{"compound": "hexagonal Na3Sr3AsSb2", "space_group": "P-62m", "system": "on the lattice of Na3Ba3AsSb2", "method": "PET-OMat-S (machine-learned potential)", "remark": "without LO-TO splitting", "highest zone-center phonon frequency [cm⁻¹]": 167}
{"compound": "monoclinic TlCdFCl2", "space_group": "P21/m", "method": "r²SCAN+rVV10", "volume [Å³ per atom]": 24.2}
{"compound": "α-Bi2SeO5", "system": "+1.6% uniaxial strain along [001]", "method": "MACE-MPA-0+D3(BJ) (machine-learned potential)", "energy relative to the unstrained cell [meV/atom]": 1.156, "uniaxial stress, positive in tension [GPa]": 1.448}
{"compound": "trigonal BaRuAsO6", "space_group": "P312", "method": "HSE06 hybrid DFT", "remark": "not the ground state", "largest spin moment on one atom [μB]": 1.795}
{"compound": "R-phase bismuth iron oxide", "system": "-1.5% uniaxial strain along [0001]", "method": "MACE-MPA-0 (machine-learned potential)", "remark": "without LO-TO splitting", "highest zone-center phonon frequency [cm⁻¹]": 544, "expt.": "unstrained BiFeO3 (R3c): highest zone-centre phonon = 598.84 cm⁻¹ (E mode, highest Raman-active mode)"}
{"compound": "tetragonal Sc3ZnAl2", "space_group": "P4/mmm", "method": "DFT (PBEsol)", "density of states within about 0.2 eV of the Fermi level [states/eV per atom]": 0.566, "shear modulus (Hill average) [GPa]": 47.51, "Young's modulus (Hill average) [GPa]": 119.6, "elastic constant C11 [GPa]": 113.1, "elastic constant C12 [GPa]": 63.53, "elastic constant C13 [GPa]": 73.10}
{"compound": "tetragonal ZnNbPt2", "space_group": "P4/mmm", "system": "on the lattice of MgNbPt2", "method": "DFT-LDA", "lowest optical phonon at the zone centre (negative if imaginary) [cm⁻¹]": 83.29}
{"compound": "trigonal Cd4Hg2STe5", "space_group": "P3m1", "system": "-1% biaxial strain in the (0001) plane", "method": "M08-HX", "theoretical band gap [eV]": 2.43}
{"compound": "trigonal BaSn2Te3", "space_group": "P-3m1", "method": "GLLB-SC", "theoretical band gap [eV]": 1.38}
{"compound": "rhombohedral TiNbC2", "space_group": "R3m", "method": "vdW-DF3-opt2", "density of states within about 0.2 eV of the Fermi level [states/eV per atom]": 0.477, "mean Fermi velocity [10⁵ m/s]": 3.193}
{"compound": "In3GaAlP5", "space_group": "Imm2", "method": "optB88-vdW", "remark": "doubtful: it includes the strain energy of another functional's geometry", "formation energy [eV per atom]": -0.35}
{"compound": "orthorhombic Zr4AuCu", "space_group": "Cmmm", "method": "WC", "density of states within about 0.2 eV of the Fermi level [states/eV per atom]": 0.646}
{"compound": "Rb2TeBr6", "space_group": "I4/m", "method": "DFT-LDA", "theoretical band gap [eV]": 2.11, "expt.": "Rb2TeBr6 (Fm-3m): optical gap = 2.07 eV (powder, UV-visible absorption edge)"}
{"compound": "triclinic PdO2F2", "space_group": "P-1", "method": "r²SCAN+rVV10", "lattice constant b [Å]": 5.380, "lattice constant c [Å]": 5.634, "density [g/cm³]": 4.785, "mean distance to the nearest neighbour [Å]": 1.704}
{"compound": "hexagonal BaPtSb", "space_group": "P-6m2", "method": "r2SCAN meta-GGA", "density of states within about 0.2 eV of the Fermi level [states/eV per atom]": 0.658, "mean Fermi velocity [10⁵ m/s]": 4.585, "Drude plasma energy (mean over directions) [eV]": 4.275, "Drude plasma energy (in the basal plane) [eV]": 5.112, "Drude plasma energy (along c) [eV]": 1.601, "resistivity times mean free path, ρλ (mean over directions) [10⁻¹⁶ Ω m²]": 18.31}
{"compound": "orthorhombic ZrTiNi4Si4", "space_group": "Cmmm", "method": "MACE-MPA-0 (machine-learned potential)", "shear modulus (Hill average) [GPa]": 83.76, "Young's modulus (Hill average) [GPa]": 215.9, "highest zone-centre vibration of the computed cell [cm⁻¹]": 466.0, "energy of mixing from ZrNi2Si2 and TiNi2Si2 in the I4/mmm structure [meV/atom]": -2.632, "Poisson's ratio (Hill average)": 0.289, "longitudinal speed of sound in a polycrystal [km/s]": 6.851}